With HISS, we obtain for AgNaF₆ [R3̄] a calculated smallest direct gap of 4.546 eV.
With r2SCAN+D3(BJ)-ATM, we obtain for InSc₂O [R3̄m] a volume of 16.6 Å³ per atom.
With HSE06, we obtain for Zn₂Mg₂TeS₃ [Cm] a volume of 23.5 Å³ per atom.
With HISS, we obtain for Hf2AgIn [P4/mmm] a bulk modulus of 111 GPa.
With HSE06, we obtain for ZnRuY₂ [P4/mmm] a lowest optical phonon at the zone centre (negative if imaginary) of 99.01 cm⁻¹.
With SCAN, we obtain for InTi₂N [R3̄m] (remark: doubtful: it includes the strain energy of another functional's geometry) a formation energy of -1.22 eV per atom.
With PBEsol, we obtain for CrSi2-type TaGe₂ a volume of 15.8 Å³ per atom. As measured, TaGe2 (P6222) has a volume of 15.79 Å³/atom (diffraction).
Calculations on MgZn3Se2Te2 [P3m1] with vdW-DF2 (remark: doubtful: the gap is so narrow that the bands may be inverted) yield a hole mass (harmonic mean over directions) of 0.162 m_e.
Calculations on Pb6HgSe3Te4 [R3m] with TASK yield a calculated smallest direct gap of 1.267 eV.
Calculations on PbThCs₂S₄ [P2/m] with PBEsol (remark: doubtful) yield a hole mass (harmonic mean over directions) of 0.532 m_e.
With r²SCAN, we obtain for rutile IrO₂ a resistivity at 300 K of 8.5 μΩ cm. When it is measured, the resistivity is 30 μΩ cm (295 K).
With HSE06, we obtain for BiLaNa₂SeS₃ [Pm] a calculated band gap of 2.39 eV.
With PBEsol, we obtain for ordered Sn₀.₂₅Si₀.₇₅ [P3̄m1] (under uniaxial strain of +4.5% in the [0001] direction) (remark: without LO-TO splitting) a highest zone-center phonon frequency of 435 cm⁻¹.
Calculations on Ga5Al3N7P [P3m1] with r²SCAN yield a formation energy of -0.80 eV per atom.
Calculations on Ag₂AuTi [I4/mmm] with optB88-vdW yield a density of states within about 0.2 eV of the Fermi level of 0.893 states/eV per atom, a mean Fermi velocity of 2.540 10⁵ m/s, a spin polarisation near the Fermi level of 21.48 % and a largest spin moment on one atom of 0.505 μB.
With PBEsol, we obtain for Ca₄N₂ClI [R3̄m] (-1.2% biaxial strain parallel to (112̄0)) (remark: without LO-TO splitting) a highest zone-center phonon frequency of 491 cm⁻¹.
Calculations on AlCuPt [Ama2] with r2SCAN+SOC yield a volume of 13.5 Å³ per atom.
Calculations on BiLaBa₂O₆ [Fm3̄m] with PBEsol (remark: without LO-TO splitting) yield a highest zone-center phonon frequency of 686 cm⁻¹.
Calculations on ordered Ga₀.₅Al₀.₅P [P3m1] (under uniaxial strain of +2% in the [112̄0] direction) with r²SCAN yield a lattice constant a of 3.853 Å, a lattice constant c of 6.326 Å, a density of 3.198 g/cm³, a mean distance to the nearest neighbour of 2.364 Å, a shortest distance from Ga to its first shell of neighbours of 2.366 Å and a longest distance from Ga to its first shell of neighbours of 2.382 Å.
With r²SCAN, we obtain for ordered Sc₀.₆Al₀.₄N [R3̄m] (+1% biaxial strain parallel to (0001)) a calculated band gap of 0.87 eV.
With PBEsol, we obtain for Ti2GaAl [Fm-3m] a volume of 15.5 Å³ per atom.
With PBEsol on HSE06 bands + spin-orbit coupling, we obtain for Al₂ScN₃ [I4̄m2] a hole mobility at 300 K (in the basal plane) of 18.81 cm²/(V s), a hole mobility at 300 K (along c) of 28.42 cm²/(V s), a hole mobility at 300 K (along the stress) of 28.42 cm²/(V s) and a hole mobility at 300 K (across the stress, on average) of 18.81 cm²/(V s).
Calculations on Zn₂CdMg₂S₅ [I4̄m2] with LDA yield a formation energy of -1.07 eV per atom.
With SevenNet-l3i5 (machine-learned potential), we obtain for Cs2ScInI4Br2 [P-1] a shear modulus (Hill average) of 3.18 GPa, a Young's modulus (Hill average) of 8.64 GPa, a Poisson's ratio (Hill average) of 0.356, a longitudinal speed of sound in a polycrystal of 1.881 km/s, a transverse speed of sound in a polycrystal of 0.889 km/s and an elastic Debye temperature of 83.72 K.